Calculated properties

At the DFT (LDA) level, ordered CuGaS0.5Se1.5 (C2, No. 5) shows an atomic volume of 20.2 Å³ per atom.
According to DFT-r2SCAN, CoFe (P-6m2, No. 187) (-1% equibiaxial strain in (0001)) has an atomic volume of 11.3 Å³ per atom. In experiments on unstrained CoFe (Pm-3m), the volume is 11.66 Å³/atom (diffraction).
According to DFT-PBEsol, rubidium chloride (Pm-3m, No. 221) (+2.4% equibiaxial strain in (110)) has an atomic volume of 30.3 Å³ per atom. Measurements on unstrained RbCl (Fm-3m) find a volume of 35.60 Å³/atom (diffraction).
At the DFT-PBE level, Li2PbMgP2O8 (P-3, No. 147) shows an atomic volume of 11.2 Å³ per atom.
At the SevenNet-l3i5 (machine-learned potential) level, indium (Im-3m, No. 229) shows an atomic volume of 27.8 Å³ per atom. As measured, In (I4/mmm) has a volume of 26.02 Å³/atom (diffraction).
According to DFT-r2SCAN, BaGa2H2 (P-3m1) (-1.5% uniaxial strain along [0001]) has an atomic volume of 17.3 Å³ per atom. Experimentally, unstrained BaGa2H2 (P-3m1) has a volume of 17.40 Å³/atom (diffraction).
According to MACE-MPA-0 (machine-learned potential), InCuO (Cmme) has an atomic volume of 17.7 Å³ per atom.
At the DFT-PBEsol level, Co3Cu3Sn2 (Pmm2, No. 25) (under uniaxial strain of -1.5% in the [010] direction) shows an atomic volume of 12.8 Å³ per atom.
According to PET-MAD-S 1.6+D3(BJ) (machine-learned potential), LuY2Ni3Sb3 (P3m1) (-1% uniaxial strain along [11-20]) has an atomic volume of 20.3 Å³ per atom.
At the PET-OMAD-S (machine-learned potential) level, hafnium diselenide (P21/c, No. 14) shows an atomic volume of 22.1 Å³ per atom.
According to DFT-r2SCAN, ordered In0.5Al0.5As (Amm2, No. 38) (remark: doubtful) has an atomic volume of 20.8 Å³ per atom.
According to revPBE, Ni3Cu3Sn2 (Pm, No. 6) has an atomic volume of 14.0 Å³ per atom.
According to DFT-PBE, calcite (calcium carbonate) has an atomic volume of 12.7 Å³ per atom. Measurements on it find a volume of 12.27 Å³/atom (diffraction).
At the DFT-PBE level, lanthanum aluminate (I4/mcm, No. 140) shows an atomic volume of 11.1 Å³ per atom. Experimentally, LaAlO3 (Pm-3m) has a volume of 11.11 Å³/atom (diffraction).
At the EAM (force field) level, ordered W0.5Mo0.5Co3 (P-6m2, No. 187) (under uniaxial strain of -1.5% in the [11-20] direction) shows an atomic volume of 12.3 Å³ per atom.
According to DFT-PBE, Nb3Co3GeSi2 (P-62m, No. 189) has an atomic volume of 13.8 Å³ per atom.